Simulation summary

Compound & Symmetry & Case & Functional & Result & lab value \\
\hline
Si₂Ge₃C & P3m1 & - & MACE-MPA-0 (machine-learned potential) & second-order elastic constant C44 28.77 GPa; νH 0.339; HV (empirical estimate) 4.856 GPa; polycrystalline longitudinal sound velocity 5.557 km/s; transverse sound velocity vt of the polycrystalline aggregate 2.742 km/s; Debye temperature ΘD from the average sound velocity 346.5 K & - \\
ZrCuAl & Imma & - & DFT-PBEsol & electronic density of states near the Fermi level (within about 0.2 eV) 0.935 states/eV per atom; spin polarization P close to the Fermi level -3.99 %; largest local magnetic moment (spin contribution) 0.394 μB & - \\
TaCrAl₆ & P4/mmm & - & PET-OMat-S (machine-learned potential) & second-order elastic constant C44 88.42 GPa; νH 0.219; polycrystalline longitudinal sound velocity 6.575 km/s; transverse sound velocity vt of the polycrystalline aggregate 3.945 km/s; Debye temperature ΘD from the average sound velocity 524.4 K & - \\
FeIr₃ & P6₃/mmc & with the lattice vectors of WIr₃ & PBEsol+SOC & magnetization M 0.7 μB per atom & - \\
MoTi₂Se₃Te₃ & P3m1 & - & vdW-DF-cx & electronic density of states near the Fermi level (within about 0.2 eV) 0.407 states/eV per atom & - \\
UAu₂ & Cmmm & (001) biaxial strain, ε = +3% & DFT-r2SCAN & volume per atom 21 Å3/atom & unstrained UAu2 (P-3m1): volume = 20.30 Å³/atom (diffraction) \\
Zr6GaAl & P-6m2 & - & MACE-MPA-0 (machine-learned potential) & ΔHf -0.3 eV/atom & - \\
BS & P3̄m1 & - & r2SCAN+D4 & volume per atom 14 Å3/atom & - \\